TaMoAuPt in Pmmm by r2SCAN+rVV10 → calculated Eg 0.00 eV
SrMgTe2 in No. 166, lattice fixed to that of CaMgTe2 by WC → calculated Eg 1.51 eV
Ga2AlPSb2 in No. 156 by HISS (remark: doubtful) → calculated Eg 0.44 eV
ordered Hf1.5Zr0.5Sn in No. 115 by r2SCAN+SOC → calculated Eg 0.00 eV
VRuBi in F-43m by WC → calculated Eg 0.20 eV
Mo3Ir in Pm-3n, at 5 GPa by HSE06 hybrid DFT → calculated Eg 0.00 eV; vs measured: Mo3Ir (Pm-3n) at ambient pressure: band gap = 0 eV (a metal, no gap)
B19 WIr by HISS → calculated Eg 0.00 eV
WMoRu5Ir in No. 38 by HSE06 hybrid DFT → calculated Eg 0.00 eV
BeZnCd2S2Se2 in Pm by RS-DDH → calculated Eg 2.76 eV
zirconium trisulfide in No. 11 by GFN1-xTB (tight binding) (remark: doubtful: it relaxed to a cell whose proportions differ from the given one's by over 8%) → calculated Eg 1.03 eV; vs measured: optical gap = 2.17 eV (monoclinic, single crystal, optical transmission)
silver aluminium sulfide in No. 115, at a pressure of 1 GPa by HSE06 hybrid DFT → calculated Eg 2.74 eV; vs measured: AgAlS2 (I-42d) at ambient pressure: band gap = 3.13 eV (single crystal, room-temperature gap)
NaBaAgSnS4 in No. 82, at a pressure of 2 GPa by DD-PBE0+SOC → calculated Eg 2.55 eV